Calculated properties

As measured, MoB2 (phase not stated) has a density of 7.78 g/cm³ (X-ray density from lattice constants). According to GGA-PBE, MoB2 (P63/mmc) has a lattice parameter along the a axis of 3.018 Å, a c lattice constant of 13.96 Å, a volumetric mass density of 7.094 g/cc, a mean NN distance of 1.938 Å and a min. NN distance for Mo of 2.217 Å.

At the GGA-PBE level, HfZr2TiO8 (P-42m, no. 111) shows a lattice parameter along the a axis of 5.101 Å, a c lattice constant of 5.089 Å, a volumetric mass density of 6.732 g/cc, a mean NN distance of 2.005 Å, a d_min(Ti–first shell) of 1.870 Å and a d_max from Ti to its first coordination shell of 1.870 Å.

At the GGA-PBE level, Re2MoO9 (P4/mmm) (-2% uniaxial strain along [110]) shows a lattice parameter along the a axis of 3.787 Å, a c lattice constant of 11.42 Å, a volumetric mass density of 6.213 g/cc, a mean NN distance of 1.887 Å, a d_min(Re–first shell) of 1.871 Å and a d_max from Re to its first coordination shell of 1.905 Å.

Experimentally, unstrained Na5CoSO2 (P4/mmm) has a = 4.598, c = 8.056 Å (diffraction). At the GGA-PBE level, Na5CoSO2 (P4/mmm, no. 123) (-1.5% biaxial strain in the (001) plane) shows a lattice parameter along the a axis of 4.560 Å, a c lattice constant of 8.085 Å, a volumetric mass density of 2.350 g/cc, a mean NN distance of 2.197 Å, a d_min(Na–first shell) of 2.291 Å and a d_max from Na to its first coordination shell of 2.296 Å.

In the lab, SiC (F-43m) shows a = 4.36 Å (β, cubic, 300 K) and a density of 3.22 g/cm³ (β, X-ray density). According to GGA-PBE, zinc-blende SiC has a lattice parameter along the a axis of 4.380 Å, a volumetric mass density of 3.170 g/cc, a mean NN distance of 1.896 Å, a d_min(C–first shell) of 1.896 Å and a d_max from C to its first coordination shell of 1.896 Å.

In experiments on SnO (Cmc21), a = 5, b = 5.72, c = 11.12 Å (diffraction, on the paper's own axes). In experiments on SnO (tP4, P4/nmm), the density is 6.45 g/cm³. According to rev-vdW-DF2, SnO (Cmc21) has a lattice parameter along the a axis of 4.600 Å, a b lattice parameter of 5.151 Å, a c lattice constant of 12.12 Å, a volumetric mass density of 6.231 g/cc and a mean NN distance of 2.162 Å.

When unstrained Na2WO4 (Fd-3m) is measured, a = 9.13 Å (298 K, time-of-flight neutron powder diffraction). At the GGA-PBEsol level, Na2WO4 (Fd-3m, no. 227) (-4.5% uniaxial strain along [111]) shows a lattice parameter along the a axis of 9.063 Å, a volumetric mass density of 5.256 g/cc, a mean NN distance of 1.942 Å, a d_min(W–first shell) of 1.784 Å, a d_max from W to its first coordination shell of 1.786 Å and a ⟨ε_⊥⟩ of 1.426 %.

Measurements on La3NbO7 (Cmcm) find a = 11.167, b = 7.629, c = 7.753 Å (diffraction, on the paper's own axes). At the GGA-PBE level, La3NbO7 (Cmcm) (-1.5% uniaxial strain along [100]) shows a lattice parameter along the a axis of 11.02 Å, a b lattice parameter of 7.673 Å, a c lattice constant of 7.865 Å, a volumetric mass density of 6.206 g/cc, a mean NN distance of 2.166 Å and a d_min(La–first shell) of 2.341 Å.

According to r²SCAN, ScP2S4I (P4/mmm) (at 1.5 GPa) has a lattice parameter along the a axis of 4.402 Å, a c lattice constant of 9.876 Å, a volumetric mass density of 3.141 g/cc, a mean NN distance of 2.402 Å, a d_min(S–first shell) of 2.307 Å and a d_max from S to its first coordination shell of 2.307 Å.

According to GGA-PBEsol, Ge5Si3 (P3m1) (+1.2% uniaxial strain along [1-100]) has a lattice parameter along the a axis of 3.966 Å, a c lattice constant of 12.89 Å, a volumetric mass density of 4.264 g/cc, a mean NN distance of 2.402 Å, a d_min(Ge–first shell) of 2.390 Å and a d_max from Ge to its first coordination shell of 2.470 Å.

Experimentally, Ag2PbO2 (C2/c) has b = 8.704 Å (crystal structure refinement, on the paper's own axes). According to r²SCAN, Ag2PbO2 (C2/c, no. 15) (-3% biaxial strain in the (001) plane) has a lattice parameter along the a axis of 8.414 Å, a b lattice parameter of 8.634 Å, a c lattice constant of 6.059 Å, a volumetric mass density of 8.796 g/cc, a mean NN distance of 2.124 Å and a d_min(Ag–first shell) of 2.095 Å.

At the r²SCAN level, Y2TaNbO8 (P2, no. 3) shows a lattice parameter along the a axis of 5.116 Å, a b lattice parameter of 5.447 Å, a c lattice constant of 5.311 Å, a volumetric mass density of 6.542 g/cc, a mean NN distance of 1.974 Å and an angle between the a and c axes of the conventional cell of 96.15 degrees.

According to GGA-PBE, CrRh6B3 (Cm, no. 8) has a lattice parameter along the a axis of 12.96 Å, a b lattice parameter of 7.489 Å, a c lattice constant of 4.782 Å and an angle between the a and c axes of the conventional cell of 90.00 degrees.

At the GGA-PBE level, Li2NbSbO6 (R3, no. 146) shows a lattice parameter along the a axis of 5.185 Å, a c lattice constant of 13.81 Å, a volumetric mass density of 5.027 g/cc and a mean NN distance of 1.977 Å.

Experiment gives unstrained LiAlO2 (R-3m) a = 2.8, c = 14.216 Å (powder, X-ray diffraction). Experiment gives unstrained LiAlO2 (α, R-3m) a density of 3.41 g/cm³. At the GGA-PBEsol level, α-LiAlO2 (R-3m) (+2.4% biaxial strain in the (0001) plane) shows a lattice parameter along the a axis of 2.871 Å, a c lattice constant of 14.10 Å, a volumetric mass density of 3.263 g/cc, a mean NN distance of 1.988 Å, a d_min(Li–first shell) of 2.132 Å and a d_max from Li to its first coordination shell of 2.132 Å.

In experiments on La4N2S3 (Pnnm), a = 6.42, b = 15.814, c = 4.099 Å (single crystal, single-crystal X-ray diffraction, on the paper's own axes). According to GGA-PBE, La4N2S3 (Pnnm, no. 58) has a lattice parameter along the a axis of 6.798 Å, a b lattice parameter of 15.58 Å, a c lattice constant of 4.079 Å, a volumetric mass density of 5.225 g/cc and a mean NN distance of 2.574 Å.

According to PBE+D3(BJ), W4SeS7 (Cm) (-3.6% biaxial strain in the (100) plane) has a lattice parameter along the a axis of 25.33 Å, a b lattice parameter of 3.054 Å, a c lattice constant of 5.287 Å, a volumetric mass density of 8.627 g/cc, a mean NN distance of 2.397 Å and a d_min(W–first shell) of 2.383 Å.

In experiments on MoP (P-6m2), a = 3.23, c = 3.207 Å (WC type, hexagonal) and the density is 7.34 g/cm³. According to LDA, hexagonal MoP has a lattice parameter along the a axis of 3.198 Å, a c lattice constant of 3.161 Å, a volumetric mass density of 7.528 g/cc, a mean NN distance of 2.430 Å, a d_min(P–first shell) of 2.430 Å and a d_max from P to its first coordination shell of 2.430 Å.

According to rVV10, ZrMo3Te8 (Pm, no. 6) (at 0.5 GPa) has a lattice parameter along the a axis of 6.635 Å, a b lattice parameter of 3.573 Å, a c lattice constant of 13.66 Å, a volumetric mass density of 7.195 g/cc, a mean NN distance of 2.800 Å and a d_min(Mo–first shell) of 2.739 Å.

At the r²SCAN level, Ta3W3N4 (P4mm) (+1.5% uniaxial strain along [001]) shows a lattice parameter along the a axis of 3.020 Å, a c lattice constant of 12.92 Å, a volumetric mass density of 16.20 g/cc, a mean NN distance of 2.188 Å, a d_min(W–first shell) of 2.171 Å and a d_max from W to its first coordination shell of 2.317 Å.

At the GGA-PBEsol level, Mn2Fe3Co3 (Pmm2, no. 25) (+1.2% uniaxial strain along [100]) (remark: doubtful) shows a lattice parameter along the a axis of 2.462 Å, a b lattice parameter of 7.770 Å, a c lattice constant of 4.214 Å, a volumetric mass density of 9.358 g/cc, a mean NN distance of 2.388 Å and a d_min(Fe–first shell) of 2.377 Å.

According to GGA-PBEsol, ordered Sn0.1Si0.4Ge0.5 (R3m, no. 160) has a lattice parameter along the a axis of 3.990 Å, a c lattice constant of 49.09 Å, a volumetric mass density of 4.372 g/cc, a mean NN distance of 2.414 Å, a d_min(Sn–first shell) of 2.542 Å and a d_max from Sn to its first coordination shell of 2.635 Å.

At the GGA-PBEsol level, ordered Co2Si0.75Ge0.25 (Pm, no. 6) (-3% uniaxial strain along [010]) shows a lattice parameter along the a axis of 4.883 Å, a b lattice parameter of 3.581 Å, a c lattice constant of 7.109 Å, a volumetric mass density of 8.393 g/cc, a mean NN distance of 2.274 Å and a d_min(Ge–first shell) of 2.298 Å.

According to GGA-PBEsol, Y3Sc2GaN6 (P3m1, no. 156) (-1.6% biaxial strain in the (11-20) plane) has a lattice parameter along the a axis of 3.264 Å, a c lattice constant of 15.62 Å, a volumetric mass density of 5.804 g/cc, a mean NN distance of 2.260 Å, a d_min(N–first shell) of 2.145 Å and a d_max from N to its first coordination shell of 2.382 Å.

According to PBE+D3(BJ), In5GaSe5S (P3m1, no. 156) (+1.5% uniaxial strain along [1-100]) has a lattice parameter along the a axis of 4.015 Å, a c lattice constant of 24.46 Å, a volumetric mass density of 5.259 g/cc, a mean NN distance of 2.615 Å, a d_min(Se–first shell) of 2.542 Å and a d_max from Se to its first coordination shell of 2.657 Å.

At the GGA-PBE level, Ba3TiO5 (I4/mcm, no. 140) shows a lattice parameter along the a axis of 7.424 Å, a c lattice constant of 11.98 Å, a volumetric mass density of 5.430 g/cc, a mean NN distance of 2.245 Å, a d_min(O–first shell) of 1.827 Å and a d_max from O to its first coordination shell of 2.995 Å.

According to GGA-PBEsol, YScInN3 (P3m1, no. 156) has a lattice parameter along the a axis of 3.322 Å, a c lattice constant of 7.950 Å, a volumetric mass density of 6.353 g/cc, a mean NN distance of 2.306 Å, a d_min(Sc–first shell) of 2.253 Å and a d_max from Sc to its first coordination shell of 2.317 Å.

At the GGA-PBEsol level, Fe4Co (R-3m) (-1.2% biaxial strain in the (0001) plane) (remark: doubtful) shows a lattice parameter along the a axis of 2.376 Å, a c lattice constant of 29.64 Å, a volumetric mass density of 9.706 g/cc, a mean NN distance of 2.376 Å, a d_min(Fe–first shell) of 2.376 Å and a d_max from Fe to its first coordination shell of 2.420 Å.

According to r²SCAN, TiMoSi4 (P2/c) has a lattice parameter along the a axis of 5.923 Å, a b lattice parameter of 4.663 Å, a c lattice constant of 5.939 Å, a volumetric mass density of 5.191 g/cc, a mean NN distance of 2.501 Å and an angle between the a and c axes of the conventional cell of 92.28 degrees.

According to GGA-PBE, BaSrCaMgSi2O8 (P3m1, no. 156) has a lattice parameter along the a axis of 5.529 Å, a c lattice constant of 6.979 Å, a volumetric mass density of 4.256 g/cc and a mean NN distance of 1.853 Å.

According to GGA-PBEsol, ordered NiGe0.5Si0.5 (P21/m, no. 11) has a lattice parameter along the a axis of 5.229 Å, a b lattice parameter of 3.371 Å, a c lattice constant of 5.664 Å, a volumetric mass density of 7.256 g/cc, a mean NN distance of 2.292 Å and an angle between the a and c axes of the conventional cell of 90.10 degrees.

Measurements on unstrained CuAlSiSe4 (tetragonal) find a density of 4.23 g/cm³. At the GGA-PBE level, CuAlSiSe4 (I-4, no. 82) (-1.5% biaxial strain in the (001) plane) shows a lattice parameter along the a axis of 5.437 Å, a c lattice constant of 10.85 Å, a volumetric mass density of 4.497 g/cc, a mean NN distance of 2.351 Å, a d_min(Se–first shell) of 2.318 Å and a d_max from Se to its first coordination shell of 2.440 Å.